PBEsol gives Ag5CuSn2 (Pm, #6) (-1% uniaxial strain parallel to [010]) a density of electronic states g(E) within roughly 0.4 eV on either side of the Fermi level of 0.260 states/eV per atom, an elastic strain energy of 0.405 meV atom⁻¹ and a uniaxial stress (+ tensile, − compressive) of -0.963 GPa.

HSEsol gives a sheet of CrCl3 a conduction band minimum below the vacuum level of 4.6 eV.

PBE+D3(BJ) gives ZrSSe (P-6m2, #187) an average volume per atom of 23 Å^3/atom.

PBEsol gives Ni3AuCu2Sn2 (Pm, #6) a d_min(Cu–first shell) of 2.501 angstrom.

MACE-MPA-0 (machine-learned potential) gives NaBiO2 (R-3m, #166) an elastic tensor component C44 of 22.33 GPa, a Poisson's ratio νH in the Hill approximation of 0.282, a longitudinal acoustic velocity (polycrystalline average) of 3.826 km/s, a transverse acoustic velocity vT in polycrystalline form of 2.107 km/s and an elastic-constant Debye temperature TD of 279.1 K.

HSE06 predicts that VNbO4 (Cmmm) has a largest atomic spin magnetic moment of 1.406 Bohr magnetons.

PBEsol predicts that Ag2MnSnS4 (I-42m, #121) has a lattice constant a of 5.563 angstrom, a c lattice constant of 11.65 angstrom, a ρ of 4.768 g/cm³, an average nearest-neighbor distance ⟨dNN⟩ of 2.409 angstrom, a d_min(Ag–first shell) of 2.493 angstrom and a maximum distance from Ag to its first-shell neighbors of 2.493 angstrom. Experimentally, Ag2MnSnS4 (agmantinite, orthorhombic, Pmn21) has a density of 4.574 g/cm³ (calculated from X-ray cell).

PBEsol predicts that cubic AlBiO3 has an average volume per atom of 11 Å^3/atom.

MACE-MPA-0+D3(BJ) (machine-learned potential) predicts that Mg3ZnO4 (R-3m, #166) has an energy relative to the R3m phase of -63.99 meV atom⁻¹.

PBEsol predicts that Li2La2Ti3O10 (I4/mmm) (at 4 GPa) has a (V − V0)/V0 of -3.283 %.

PBEsol gives TaNbP2 (Pc) (+3% biaxial strain in the (001) plane) an elastic strain energy of 32.78 meV atom⁻¹ and an avg. in-plane stress (+ = tension) of 11.34 GPa.

PBEsol gives TiMoCN (Cm, #8) (biaxially strained by -2.4% in the (001) plane) a density of electronic states g(E) within roughly 0.4 eV on either side of the Fermi level of 0.361 states/eV per atom, an elastic strain energy of 23.02 meV atom⁻¹ and an avg. in-plane stress (+ = tension) of -14.81 GPa.

r²SCAN predicts that ilmenite AgSbO3 (R-3) (remark: doubtful) has a theoretical Eg (direct) of 0.585 eV. In the lab, AgSbO3 (Fd-3m) shows a band gap of 2.3 eV (powder, spectroscopic ellipsometry).

PBE gives c-HfO2 a theoretical band gap of 3.8 eV. When HfO2 (phase not stated) is measured, the band gap is 5.8 eV (approximate).

PET-MAD-S 1.6 (machine-learned potential) gives alpha-MoSi2 (I4/mmm, #139) (remark: without LO-TO splitting) a highest Γ-point phonon frequency of 422 1/cm. As measured, it has a highest zone-centre phonon of 440 cm⁻¹ (Raman scattering).

PW91 predicts that rutile VO2 (P42/mnm, #136) has a magnetic moment of 0.3 μ_B/atom.

PBE+U gives Na4Eu2SnAs4 (Cc, #9) an average volume per atom of 29 Å^3/atom.

RPBE gives Ge2ZrTiO8 (P-42m, #111) a theoretical Eg (direct) of 1.519 eV.

BLYP predicts that KLaHfPbO6 (F-43m, #216) (remark: doubtful: it includes the strain energy of another functional's geometry) has a formation enthalpy of -2.4 eV/atom.

PET-OMAD-S+D3(BJ) (machine-learned potential) predicts that CrO3 (Ama2, #40) (+0.75% uniaxial strain parallel to [001]) has an average volume per atom of 14 Å^3/atom. In the lab, unstrained CrO3 (Ama2) shows a volume of 14.71 Å³/atom (diffraction).

PBE predicts that ZrNiCu (P-62m) (+1.5% uniaxial strain along [1-100], other dimensions held) has an average nearest-neighbor distance ⟨dNN⟩ of 2.556 angstrom, a d_min(Zr–first shell) of 2.688 angstrom and a maximum distance from Zr to its first-shell neighbors of 2.955 angstrom.

r²SCAN gives hcp Cu (P63/mmc, #194) a density of electronic states g(E) within roughly 0.2 eV on either side of the Fermi level of 0.310 states/eV per atom and a mean Fermi velocity ⟨vF⟩ of 10.19 10⁵ m/s.

PBE gives a sheet of Ge2SbAlS5 (+0.8% biaxial strain in its plane) an elastic strain energy of 1.081 meV atom⁻¹ and a mean in-plane stress (σxx + σyy)/2 (negative in compression) of 1.572 N/m.

PBE gives WMo3N4 (C2/m, #12) (applied [100]–[010] shear of +2.25%) a density of electronic states g(E) within roughly 0.2 eV on either side of the Fermi level of 0.458 states/eV per atom, an elastic strain energy of 4.127 meV atom⁻¹ and a shear stress of 5.779 GPa.

PBEsol gives Al4PAs2Sb (I-42m, #121) a formation enthalpy of -0.4 eV/atom.

PBE gives Sn2Sb2SeTe4 (Cm, #8) a formation enthalpy of -0.2 eV/atom.

rVV10 predicts that rock salt PbTe (Fm-3m, #225) has a theoretical Eg (direct) of 0.767 eV. In the lab, it shows a smallest direct gap of 0.32 eV (rocksalt, 300 K).

PW91 predicts that Hf2SiC3 (Cm, #8) has a density of electronic states g(E) within roughly 0.2 eV on either side of the Fermi level of 0.341 states/eV per atom.

PBEsol predicts that FeMnO2 (C2/m, #12) has a theoretical band gap of 0.0 eV.

SevenNet-l3i5 (machine-learned potential) gives SrCaRu2O6 (Imm2, #44) (-1.5% uniaxial strain parallel to [100]) an elastic strain energy of 1.267 meV atom⁻¹ and a uniaxial stress (+ tensile, − compressive) of -2.226 GPa.

HSEsol gives BaSnF4 (P21, #4) a theoretical band gap of 5.0 eV.

PET-MAD-S 1.6 (machine-learned potential) predicts that Y3AlP4 (Pm-3m, #221) (remark: without LO-TO splitting) has a highest Γ-point phonon frequency of 295 1/cm.